Simulation summary

HSE predicts that the point defect Zr_Cd in sphalerite-type cadmium selenide (sublattice concentration 1/16) (remark: doubtful: the moment doesn't fit the electron count, so bands are partly filled on this k-mesh) has a computed largest energy gap near the Fermi level of 1.643 eV, a computed HOMO-LUMO energy gap ΔEHL of 0.000 eV, a net spin magnetic moment per cell of 1.75 Bohr magnetons and a largest on-site spin moment of 1.066 Bohr magnetons. Measurements on undoped CdSe (cubic, F-43m) find a band gap of 1.77 eV (0 K value).

r²SCAN gives In3Ga4P2As5 in Cm a S-wave velocity of the polycrystalline material of 2.781 km s⁻¹ and a Debye temperature from elastic constants of 317.4 K.

r²SCAN gives In1 La6 Pb2 in P-62m an average volume per atom of 34.5 A^3/atom.

GGA-PBEsol gives the (100) face of Co4 Ir2 Pt1 in Imm2 (thickness t = 6.5 Å) a surface energy σ of 2.83 J m⁻².

TM gives a sheet of CuBiSeTe in R-3m (2 layers) an electron affinity χ of 4.58 eV.

SevenNet-l3i5 (machine-learned potential) gives the (001) face of Ge2 Pd1 Y1 in Cmcm (thickness t = 8.5 Å) a surface energy σ of 0.75 J m⁻².

GGA-PBEsol gives Al1 Mo1 Ta1 Ti1 in P4mm an average volume per atom of 16.1 A^3/atom.

GGA-PBEsol predicts that the (010) face of Co5 Fe1 Ni12 in Cmmm (thickness t = 10.5 Å) has a magnetic moment of 1.08 μB per atom.

BEEF-vdW gives a thin film exposing the (110) face of Nb1 Ta1 Ti3 (roughly 10 angstroms thick, using the ordered phase's crystallographic axes, outermost niobium atoms replaced by hafnium) an electronic density of states near the Fermi level (within about 0.2 eV) of 1.620 states/eV per atom.

r²SCAN gives Ir1 Ru2 in P-3m1 a lattice constant a of 2.718 Å, a cell parameter along the c axis of 12.95 Å, a crystal density of 15.81 g/cm3, an average distance from each atom to its closest neighbor of 2.646 Å and a smallest interatomic separation of 2.633 Å.

r²SCAN gives the point defect In_Zn in Cu3 Ni4 Zn1 in I4/mmm (sublattice concentration 1/4) a substitution energy of 0.10 eV.

r²SCAN predicts that the (010) face of Al5 As1 N1 P3 in Imm2 (thickness t = 7.5 Å) (remark: doubtful: it includes the strain energy of another functional's geometry) has a surface energy σ of 0.92 J m⁻².

rVV10 predicts that WMoS2Se2 in C2/m (remark: without LO-TO splitting) has a highest phonon wavenumber at q = 0 (without LO–TO splitting) of 412 cm^-1.

GGA-PBEsol gives Cs3RbRhO4 in Cm a formation energy per atom of -1.19 eV/atom.

GGA-PBEsol gives the (010) face of gadolinium fluoride (GdF₃) in Pnma (thickness t = 3.5 Å) a magnetic moment of 1.75 μB per atom.

PBEsol+D3(BJ) gives the (010) surface of Al2BAs3 in Imm2 (11.4 Å film) (remark: doubtful: it includes the strain energy of another functional's geometry) a surface energy σ of 1.31 J m⁻².

GGA-PBEsol predicts that the (001) face of Ni5 P1 Pt6 in Immm (thickness t = 5.7 Å) has an electronic density of states near the Fermi level (within about 0.2 eV) of 1.431 states/eV per atom, a spin polarization near the Fermi level of -54.62 % and a largest on-site spin moment of 0.787 Bohr magnetons.

GGA-PBEsol predicts that the point defect Vac_Ce (q = 0) in double perovskite Sr₂CeIrO₆ (pure-element reservoirs, 40-atom supercell) (remark: doubtful) has a formation energy of 8.39 eV.

SOGGA predicts that the (10-10) face of palladium trifluoride (PdF₃) in P321 (thickness t = 15.6 Å) has an electronic density of states near the Fermi level (within about 0.2 eV) of 0.605 states/eV per atom.

TASK gives the point defect P_O in cesium peroxide (CsO) in Cmce (sublattice concentration 1/16) a net spin magnetic moment per cell of 1 Bohr magnetons and a largest on-site spin moment of 0.287 Bohr magnetons.

LAK gives a two-dimensional structure of Br1 Sb1 Te1 in P3m1 (1 monolayer) a CBM effective mass of 0.17 mₑ.

rVV10 predicts that Cr1 Rh4 in I4/m has a computed energy band gap of 0.00 eV.

r²SCAN gives the point defect Bi_Sn in In2 O8 Sn1 Te1 in Cmmm (sublattice concentration 1/4) a substitution energy of 2.86 eV.

MS-B86bl gives the (11-20) surface of Ir3Ni in P-6m2 (8.1 Å film) (remark: doubtful: it includes the strain energy of another functional's geometry) a surface energy σ of 2.96 J m⁻².

r2SCAN+rVV10 gives the (001) surface of Mn2Fe in C2/c (5.9 Å film) (remark: doubtful) an electronic density of states near the Fermi level (within about 0.2 eV) of 1.702 states/eV per atom.

vdW-DF-cx gives Ge substituting for Sn in kesterite Cu2ZnSnSe4 in I-4 (1 in 4) (remark: doubtful: it includes the strain energy of another functional's geometry) a substitution energy of 0.31 eV.

r²SCAN gives the (10-10) face of V2 W1 in P6₃/mmc (thickness t = 4.2 Å) a surface energy σ of 3.25 J m⁻².

HISS+SOC gives the point defect Al_Ga (q = 0) (site 3 of 4) in Al1 As1 Ga4 Sb4 in Imm2 (50-atom host supercell) a computed largest energy gap near the Fermi level of 1.067 eV and a computed HOMO-LUMO energy gap ΔEHL of 1.067 eV.

revPBE0 predicts that Al substituting for Ga (next to 2 P and 2 Sb) in In3Ga2P3Sb2 in Cm (1 in 6) has a computed largest energy gap near the Fermi level of 1.327 eV and a computed HOMO-LUMO energy gap ΔEHL of 1.327 eV.

r²SCAN gives a neutral Te vacancy (site 2 of 7) in CdHg3Zn3Te7 in R3m (42-atom cell, from the pure elements) a formation energy of 1.85 eV.

HSE predicts that the point defect Zn_Pd in Cu4 Er1 Pd1 in F-43m (sublattice concentration 1/4) (remark: doubtful: the cells may be in different spin or electronic states, so their differences needn't come from the stated change) has an electronic density of states near the Fermi level (within about 0.4 eV) of 0.372 states/eV per atom, a spin polarization near the Fermi level of 0.74 %, a net spin magnetic moment per cell of 12.5 Bohr magnetons and a largest on-site spin moment of 3.040 Bohr magnetons.

PET-OMAD-S (machine-learned potential) predicts that zinc cyanamide (ZnCN₂) in I-42d has an average volume per atom of 13.0 A^3/atom. In the lab, it shows a volume of 13.16 Å³/atom (293 K, diffraction).